Q: What does DFT (PBEsol) give for IrCo (Pm-3m) (remark: not the ground state)?
A: The average volume per atom is 12.3 A^3/atom.

Task: estimate the MEAM (force field) result for NiTi (P-3) (-1% biaxial strain in the (0001) plane).
Answer: average volume per atom 13.3 A^3/atom
Measurements on unstrained NiTi (P-3) find a volume of 13.66 Å³/atom (diffraction).

Task: estimate the DFT (PBEsol) result for Cd3STe2 (Imm2) ((001) biaxial strain, ε = -1%).
Answer: average volume per atom 30.3 A^3/atom

Q: What does r2SCAN meta-GGA give for Li2TaBiO6 (R3)?
A: The average volume per atom is 11.0 A^3/atom.